DFT results

As measured, Zn (P63/mmc) has a longitudinal speed of sound of 4.21 km/s (polycrystal, 295 K), a transverse speed of sound of 2421 m/s (293 K) and a Debye temperature of 305 K (from elastic constants, from sound velocities). We ran rev-vdW-DF2 on hcp Zn [P63/mmc] and found that its compressional wave velocity vp is 3.99 km s⁻¹, its transverse sound velocity vt is 2.29 km s⁻¹ and its Debye temperature θD is 287 K.
Experimentally, Mo (Im-3m) has a longitudinal speed of sound of 6300 m/s, or 6.3 km/s (typical value), a transverse speed of sound of 3505 m/s (293 K) and a Debye temperature of 380 K (bcc, 298 K). When molybdenum [Im-3m, cubic] is calculated with revPBE+D3, the compressional wave velocity vp is 6.66 km s⁻¹, the transverse sound velocity vt is 3.60 km s⁻¹ and the Debye temperature θD is 483 K.
As measured, Bi (R-3m) has a longitudinal speed of sound of 2200 m/s (polycrystal), a transverse speed of sound of 1140 m/s (α-As type) and a Debye temperature of 120 K (rhombohedral, calorimetric). When rhombohedral Bi [R-3m] is calculated with PBE+D3, the compressional wave velocity vp is 2.54 km s⁻¹, the transverse sound velocity vt is 1.37 km s⁻¹ and the Debye temperature θD is 135 K.
Experimentally, InSb (F-43m) has a longitudinal speed of sound of 3.8 km/s, a transverse speed of sound of 1.91 km/s (293 K) and a Debye temperature of 203 K (zincblende, 300 K). We ran LAK on indium monoantimonide-I and found that its compressional wave velocity vp is 3.58 km s⁻¹, its transverse sound velocity vt is 2.06 km s⁻¹ and its Debye temperature θD is 201 K.
We ran GGA-PBEsol on FeTe2O5Br [P2_1/c, monoclinic] and found that its compressional wave velocity vp is 3.24 km s⁻¹, its transverse sound velocity vt is 1.80 km s⁻¹ and its Debye temperature θD is 226 K.
Measurements on Ni (Fm-3m) find a longitudinal speed of sound of 5630 m/s (from measured elastic properties), a transverse speed of sound of 2.96 km/s (293 K, isotropic solid) and a Debye temperature of 450 K (low-temperature value). When fcc nickel is calculated with optB86b-vdW, the compressional wave velocity vp is 6.17 km s⁻¹, the transverse sound velocity vt is 3.31 km s⁻¹ and the Debye temperature θD is 496 K.
In the lab, CdSnP2 (I-42d) shows a Debye temperature of 264 K (chalcopyrite). When chalcopyrite cadmium tin diphosphide [I-42d, tetragonal] is calculated with r²SCAN, the compressional wave velocity vp is 4.74 km s⁻¹, the transverse sound velocity vt is 2.57 km s⁻¹ and the Debye temperature θD is 287 K.
In the lab, Bi2O3 (P21/c) shows a Debye temperature of 316 K (α). We ran LAK on monoclinic bismuth sesquioxide and found that its compressional wave velocity vp is 3.11 km s⁻¹, its transverse sound velocity vt is 1.78 km s⁻¹ and its Debye temperature θD is 221 K.
When cobalt thiophosphate [C2/m, monoclinic] is calculated with r²SCAN+rVV10, the compressional wave velocity vp is 4.61 km s⁻¹, the transverse sound velocity vt is 2.67 km s⁻¹ and the Debye temperature θD is 292 K.
When YNiGe3 [Cmmm] is calculated with r²SCAN, the compressional wave velocity vp is 5.40 km s⁻¹ and the transverse sound velocity vt is 3.16 km s⁻¹.
Experiment gives InN (P63mc) a Debye temperature of 660 K (298 K). When wurtzite indium mononitride is calculated with MS2, the compressional wave velocity vp is 5.46 km s⁻¹, the transverse sound velocity vt is 2.75 km s⁻¹ and the Debye temperature θD is 367 K.
As measured, FeSe2 (Pnnm) has a Debye temperature of 366 K (calorimetric, near 0 K, from T^3 law). We ran revTPSS on marcasite-type FeSe2 [Pnnm] and found that its compressional wave velocity vp is 5.98 km s⁻¹, its transverse sound velocity vt is 3.68 km s⁻¹ and its Debye temperature θD is 476 K.
As measured, V3Ir (Pm-3n) has a Debye temperature of 445 K (calorimetric, specific heat). When A15 V3Ir [Pm-3n] is calculated with GGA-PBE, the compressional wave velocity vp is 6.21 km s⁻¹, the transverse sound velocity vt is 3.43 km s⁻¹ and the Debye temperature θD is 474 K.
Experimentally, Cr3Ir (Pm-3n) has a Debye temperature of 449 K (A15). We ran RPBE on A15 Cr3Ir and found that its compressional wave velocity vp is 5.49 km s⁻¹, its transverse sound velocity vt is 3.07 km s⁻¹ and its Debye temperature θD is 429 K.
Experimentally, CaF2 (Fm-3m) has a longitudinal speed of sound of 6.667 km/s (fluorite, 298 K, Hill average of single-crystal constants, pulse ultrasonic), a transverse speed of sound of 3.68 km/s (273.1 K, Hill average of single-crystal constants) and a Debye temperature of 474 K (fluorite, calorimetric). When alpha-calcium difluoride is calculated with vdW-DF-cx, the compressional wave velocity vp is 6.55 km s⁻¹, the transverse sound velocity vt is 3.58 km s⁻¹ and the Debye temperature θD is 496 K.
When LaTi2Al20 [Fd-3m, cubic] is calculated with revTPSS, the compressional wave velocity vp is 7.44 km s⁻¹, the transverse sound velocity vt is 4.52 km s⁻¹ and the Debye temperature θD is 577 K.